Simulation summary

When BaSrZn2O2S2 (Amm2, #38) is calculated with optB88-vdW, the computed band-gap energy is 2.3 eV.
When the (10-10) surface of 4H-SiC (P63mc) (5.3 Å film, hydrogen-capped) is calculated with HSE06@PBE, the computed smallest valence-to-conduction band gap at the same k-point is 4.207 eV. Experiment gives bulk SiC (cubic, F-43m) a smallest direct gap of 6.0 eV (300 K).
When cobalt monoboride (Pnma, #62) is calculated with DFT-PBEsol, the unit-cell parameter a is 5.078 angstrom, the unit-cell parameter b is 3.051 angstrom, the lattice parameter c is 3.882 angstrom, the crystal density is 7.702 g cm⁻³, the mean nearest-neighbour (NN) spacing is 1.952 angstrom and the minimum interatomic distance is 1.843 angstrom. Experimentally, it has a = 5.247, b = 3.045, c = 3.954 Å (Guinier powder XRD, on the paper's own axes) and a density of 7.32 g/cm³ (theoretical density).
When the TiTaC (11-20) surface (P3m1, #156) (10.7-Å-thick slab) is calculated with optB88-vdW, the work function is 3.6 eV.
We ran DFT-PBE on Co3NiSiGe (Pm) and found that its near-Fermi-level density of states (DOS, window half-width ≈ 0.4 eV) is 0.851 states/eV per atom, its spin polarisation in the vicinity of the Fermi level is -26.85 % and its largest on-site spin moment is 0.774 Bohr magnetons.
We ran DFT-HSE06 on the AgCuCl2 (11-20) surface (P3m1, #156) (3.9-Å-thick slab) and found that its conduction band minimum below the vacuum level is 3.3 eV.
When WMoO4 (Cmmm, #65) is calculated with DFT-PBE, the near-Fermi-level density of states (DOS, window half-width ≈ 0.4 eV) is 0.333 states/eV per atom.
We ran PET-OMat-S (machine-learned potential) on Pt2Ni2SiGe3 (I4mm, #107) and found that its arithmetic mean of the Voigt and Reuss shear moduli is 41.27 GPa, its aggregate Young's modulus Y (VRH) is 112.7 GPa, its max. Γ phonon freq. (computed cell) is 297.9 cm^-1 and its formation energy referenced to the P4mm phases of PtNiSi2 and PtNiGe2 is 8.444 meV per atom.
When a neutral F vacancy in GaF3 (R-3c) (32-atom cell) is calculated with DFT-PBEsol, the average outward movement of the atoms coordinating the defect site is 0.034 angstrom and the maximum displacement of a host atom from its unrelaxed position is 0.077 angstrom.
When a neutral B interstitial in ZrSiS (P4/nmm) (24-atom cell, from the pure elements) is calculated with PET-OMat-S (machine-learned potential), the formation energy E_f is 2.9 eV.
When the TiMoN2 (11-20) surface (P-6m2, #187) (7.1-Å-thick slab) is calculated with DFT-PBEsol, the surface formation energy is 2.9 J/m^2.
When a neutral germanium monovacancy (site 2 of 2) in GeSi2C2Sn (P3m1, #156) (48-atom cell, chemical potentials of the pure elements) is calculated with DFT-r2SCAN, the formation energy E_f is -0.5 eV.
We ran r2SCAN+SOC on the TaWMo2 (010) surface (Cmm2, #35) (9.1-Å-thick slab) and found that its near-Fermi-level density of states (DOS, window half-width ≈ 0.2 eV) is 0.713 states/eV per atom.
We ran DFT-PBE on a vanadium substitutional on hafnium in tetragonal strontium hafnium oxide (I4/mcm, #140) (1/8 substitution) and found that its unit-cell parameter a is 5.749 angstrom, its lattice parameter c is 8.299 angstrom, its mean dopant–neighbour distance over the 6 closest atoms is 1.987 angstrom and its relative change in volume per atom is -1.949 %.
When a neutral arsenic monovacancy in CuPt-ordered Ga2AsSb (R3m, #160) (28 atoms per supercell) is calculated with DFT-PBE, the near-Fermi-level density of states (DOS, window half-width ≈ 0.4 eV) is 0.231 states/eV per atom.
When the copper gallium ditelluride (11-20) surface (R-3m, #166) (4.0-Å-thick slab) is calculated with DFT-PBE, the mean nearest-neighbour (NN) spacing is 2.471 angstrom, the slab thickness between the outermost nuclei is 3.405 angstrom and the minimum interatomic distance is 2.409 angstrom.
We ran DFT-PBEsol on an arsenic substitutional on oxygen (site 1 of 3) in Mg3Zn2O5 (Immm, #71) (x_As = 20%) (remark: doubtful) and found that its total magnetization of the cell is 0.111 Bohr magnetons and its largest on-site spin moment is 0.054 Bohr magnetons.
When GaSc2AlO6 (R3) is calculated with RPBE (remark: doubtful), the effective mass of electrons is 0.82 m0.
When Fe3Ni5 (P2/m, #10) is calculated with EAM (force field), the arithmetic mean of the Voigt and Reuss shear moduli is 61.05 GPa and the aggregate Young's modulus Y (VRH) is 161.4 GPa.
We ran DFT (LDA) on a neutral In-on-Ga antisite in InGaAl2N4 (Pm) (32-atom cell) and found that its computed max. energy gap near E_F is 1.649 eV and its computed energy gap between occupied and unoccupied states is 1.649 eV.
When the neutral carbon interstitial in ZrVN2 (P-3m1, #164) (biaxial ε_∥ = -4.5%, (0001) plane in the ordered lattice's basis, cell size 36 atoms) is calculated with DFT-PBEsol, the maximum displacement of a host atom from its unrelaxed position is 0.187 angstrom.
We ran DFT-r2SCAN on the (110) surface of TaRu2Al (P4/mmm) (6.5 Å film) and found that its work function is 4.7 eV.
We ran PBE+D3(BJ) on a bismuth substitutional on tellurium (site 3 of 8) in TiMo3Te8 (Pm, #6) (x_Bi = 6.25%) and found that its near-Fermi-level density of states (DOS, window half-width ≈ 0.4 eV) is 0.484 states/eV per atom.
When the anatase-type tin(IV) oxide (001) surface (20.8-Å-thick slab) is calculated with LAK, the computed smallest valence-to-conduction band gap at the same k-point is 0.531 eV. Experiment gives bulk SnO2 (P42/mnm) a band gap of 3.6 eV (bulk).